r2SCAN+rVV10 predicts that TlO(NO$_{3}$) (space group Pcca, #54) has a net magnetic moment of 0.0 μB/atom.
DFT-PBE predicts that CsCl-type MgPd (space group Pm-3m) has a formation energy of -0.7 eV/atom.
DFT-PBEsol predicts that Rh$_{2}$Pt$_{3}$Ga (space group P6$_{3}$/mcm, #193) has a formation energy of -0.2 eV/atom.
VASP (PBEsol with hybrid band edges) predicts that Ga-doped Si with a doping level of 10^18 cm⁻³ and a growth temperature of 900 °C (remark: an upper limit) has a log10 of the compensating charge per cm³ of 12.
DFT-r2SCAN gives PaSiSe (space group P4/nmm, #129) (remark: the magnetic order is undecided) a largest atomic moment of 0.18 μB, a magnetisation of 0.00 T, a size of the spin polarisation at Fermi level of 0.0 % and a lead of parallel spins over the best other order of -2 meV per magnetic atom.
DFT-r2SCAN gives Eu$_{2}$NF$_{2}$ (space group P-3m1, #164) (face: (0 0 1)) a share of the equilibrium shape on {0001} of 44 %.
Our DFT code (r2SCAN) predicts that GaAs with 20% GaP, doped with 10^18.55 cm⁻³ Be, grown at 1000 °C with anion share 0.57 and 10^−1 bar of hydrogen, annealed at 550 °C has a log10 of the holes per cm³ of 18.55, an acceptor level of 0.0240 eV, a log10 of the compensating charge per cm³ of 14.02 and a supersaturation of -1.13 eV.
PBEsol (on a learned potential's structures, which DFT didn't relax again where its forces were small, with any size correction from that potential's own relaxations) predicts that PrGaO3 (space group R-3c) (ion: O, by: vacancy, directions: 3) has a migration barrier for O by vacancies in all three directions of 0.43 eV.
r2SCAN+rVV10 gives Zr3Rh4Cd2 (space group I4/mmm) a calculated band gap of 0.0 eV.
DFT-r2SCAN predicts that PaPt2In (space group Fm-3m) has a volume of 20 Å³/atom.
DFT-r2SCAN gives the (112) surface of TiIrGe (space group Pnma) a work function of 4.7 eV.
DFT-r2SCAN predicts that CeTh2O6 (space group I4/mmm) has a formation energy of -4.0 eV/atom.
an optimally tuned hybrid (PBE-based) gives BaYCuTe3 (space group Cmcm) a tuned share of exact exchange at short range of 35.7 % and a spread of the Wannier function that it's tuned on of 3.21 Å².
DFT-r2SCAN gives Ir3Zn2B2 (space group P-4m2) a net magnetic moment of 0.0 μB/atom.
VASP (PBEsol) gives RhBe (B$_{2}$) with the Be-richness parameter set to 0.7 a share of the leading facets of 82.9 %, a mean work function of 4.17 eV and a mean surface stress of -0.304 N/m.
As measured, NbIrGe (Pnma) has a volume of 15.52 Å³/atom (diffraction). DFT-r2SCAN gives NbIrGe (space group Pnma, #62) a volume of 16 Å³/atom.
DFT-r2SCAN predicts that TaMoO$_{2}$(PO$_{4}$)$_{2}$ (space group P4/n, #85) (remark: the magnetic order is undecided) has a net magnetic moment of 0.1 μB/atom.
r2SCAN+rVV10 gives CsPt$_{5}$GaP$_{2}$ (space group P4/mmm, #123) a formation energy of -0.6 eV/atom.
r2SCAN+rVV10 predicts that L12 PtAu$_{3}$ has a net magnetic moment of 0.0 μB/atom.
a learned potential, on slabs that it relaxed and DFT didn't gives Na$_{2}$Ca$_{2}$Eu (space group P-3m1, #164) (face: (0 0 1)) a mean surface energy of the equilibrium shape, from slabs that a learned potential relaxed and DFT didn't of 0.29 J/m², a share of the equilibrium shape on its main form of face, from slabs that a learned potential relaxed and DFT didn't of 43 %, a flatness of the equilibrium shape, from slabs that a learned potential relaxed and DFT didn't of 1.92, an elongation of the equilibrium shape, from slabs that a learned potential relaxed and DFT didn't of 1, a sphericity of the equilibrium shape, from slabs that a learned potential relaxed and DFT didn't of 0.86 and a share of the equilibrium shape on {001}, from slabs that a learned potential relaxed and DFT didn't of 43 %.
DFT-HSE06 predicts that CsSbO2 (space group C2/c) has a calculated least direct gap of 3.47 eV.
DFT-r2SCAN gives PrBS$_{3}$ (space group Pna2$_{1}$, #33) a density of 3.95 g/cm³ and an energy above competing phases of -38 meV/atom.
PET-MAD, by classical dynamics predicts that Ba$_{3}$TiO$_{5}$ (space group P6$_{3}$mc, #186) (element: O, temperature: 1200, vacancies: 2) (remark: an upper limit) has a log10 of O's tracer diffusion coefficient (or its upper limit) at 1200 K with 2% of its sites empty, in dynamics under a universal potential of -7.22 cm²/s and a log10 of O's ionic conductivity (or its upper limit) at 1200 K with 2% of its sites empty, in dynamics under a universal potential of -2.00 S/cm.
Experimentally, TbAl2 (phase not stated) has a saturation moment per atom of 2.87 μB (4.2 K). DFT-r2SCAN gives terbium dialuminide (space group P6/mmm, #191) (remark: 4f moments left out) a net magnetic moment of 0.0 μB/atom.
DFT-r2SCAN gives Y$_{3}$CNF$_{2}$ (space group R-3m, #166) a formation energy of -2.5 eV/atom.
In experiments on YOF (R-3m), the volume is 13.10 Å³/atom (diffraction). DFT-r2SCAN gives yttrium oxyfluoride (space group P4$_{2}$22, #93) a volume of 13 Å³/atom.
DFT-r2SCAN predicts that Sr2Pd2Cd (space group Immm) has a net magnetic moment of 0.0 μB/atom.
In the lab, NbS2Cl2 (C2/m) shows a density of 3.45 g/cm³ (monoclinic, X-ray density). HSE06+D3 predicts that NbS$_{2}$Cl$_{2}$ (space group C2/m, #12) has a calculated least direct gap of 2.40 eV and a density of 3.67 g/cm³.
DFT-r2SCAN predicts that rock-salt LaN (space group Fm-3m) has a net magnetic moment of 0.0 μB/atom.
DFT-r2SCAN predicts that Ra$_{2}$BaTiO$_{5}$ (space group P4/mmm, #123) has a volume of 17 Å³/atom.
In experiments on PbO (P4/nmm), the formation enthalpy is -217.3 kJ/mol (litharge, 298 K). HSE06+D3 predicts that α-lead monoxide (space group P4/nmm, #129) has a formation energy of -1.1 eV/atom.
r2SCAN+rVV10 predicts that LuBiCl$_{6}$ (space group R-3, #148) has a density of 4.56 g/cm³, an energy above competing phases of 20 meV/atom and a cohesive energy of 3.78 eV/atom.